Computed values

| crystal | symmetry | case | theory | remark | result | lab value |
|---|---|---|---|---|---|---|
| Ni$_2$B | I4/mcm | - | HSE | - | volume per atom 8.5 Å³ per atom | volume = 8.82 Å³/atom (diffraction) |
| In$_2$GaP$_3$ | I$\bar{4}$m2 | - | GW (G₀W₀@r2SCAN) | - | calculated direct gap E$_g$,dir 1.660 eV | - |
| PdP$_2$O$_6$ | Pmna | under uniaxial strain of +3% in the [100] direction, other dimensions fixed | GGA-PBEsol | - | calculated band gap 1.76 eV | - |
| LiLaYC$_3$O$_9$F | P3m1 | - | GGA-PBEsol | - | static dielectric constant ε$_0$ 16.3 | - |
| Ba$_2$AuP | R3m | - | optB88-vdW | - | volume per atom 36.8 Å³ per atom | - |
| Ag2LaInSi | I4mm | - | SCAN | doubtful: it includes the strain energy of another functional's geometry | E$_f$ -0.44 eV per atom | - |
| Cd$_7$S$_4$Te$_3$ | R3m | - | PET-OMat-S (machine-learned potential) | - | elastic modulus C$_{44}$ 12.95 GPa; VRH Poisson's ratio 0.341; longitudinal wave velocity of the polycrystalline aggregate 3.505 km s⁻¹; transverse sound velocity v$_t$ of the polycrystalline aggregate 1.720 km s⁻¹; Debye temperature Θ$_D$ from the average sound velocity 184.6 K | - |
| tetragonal scheelite BiVO$_4$ | - | +2% (001) biaxial strain, out-of-plane dimension fixed | evGW@r2SCAN | - | calculated band gap 4.17 eV | - |
| CdZnSeTe | R3m | - | GGA-PBEsol | - | E$_f$ -0.43 eV per atom | - |
| PtNiCu$_2$ | I4/mmm | - | PET-OMat-S (machine-learned potential) | - | Debye temperature Θ$_D$ from the average sound velocity 303.4 K | - |
| Mg$_4$GeS$_5$ | I4 | - | GGA-PBEsol | - | static dielectric constant ε$_0$ 60.8 | - |
| CaPbTi$_2$O$_6$ | P4mm | - | MACE-MPA-0+D3(BJ) (machine-learned potential) | - | volume per atom 12.2 Å³ per atom | - |